Experiment gives unstrained Fe3Ga (Pm-3m) a volume of 12.45 Å³/atom (diffraction). L12 Fe3Ga (ε_biax = +1% in the (001) plane) was studied in LAK, where its volume equals 13 Å3/atom.
WMo2 (#2) (ε_biax = +3% in the (010) plane) was studied in HSE06 (remark: without LO-TO splitting), where its highest Γ-point phonon frequency equals 262 cm^-1.
Within PET-OMAD-S (machine-learned potential), Nb2W (#139) is found to have a volume of 17 Å3/atom.
TiNbRu2 (P4/mmm) (+3.6% shear strain between [100] and [001]) was studied in AM05, where its theoretical electronic band gap equals 0.0 eV.
HPbOI (#12) was studied in GW (G0W0@PBEsol), where its theoretical electronic band gap equals 3.1 eV.
As measured, Ga2O3 (C2/m) at ambient pressure has a static permittivity of 10 (approximate). Ga2O3 (gallia) (#206) (at 3 gigapascals) was studied in PBEsol, where its static εr equals 13.
Within BLYP, Cs2AgRhF6 (#225) is found to have a ν_VRH of 0.337, a polycrystalline P-wave velocity of 3.413 km s⁻¹, a vt (polycrystal) of 1.692 km s⁻¹ and a Debye temperature from elastic constants of 212.1 K.
Within r²SCAN, Ti2RhPdGa2 (#187) is found to have a density of states within about 0.2 eV of the Fermi energy of 0.495 states/eV per atom, a ħω_p (directional average) of 4.297 eV, a ħω_p,ab of 3.656 eV, a bare c-axis plasma frequency ωp,c of 5.354 eV, a ⟨ρλ⟩ (orientational average) of 12.99 10⁻¹⁶ Ω m² and a resistivity–mean free path product in the basal plane of 17.80 10⁻¹⁶ Ω m².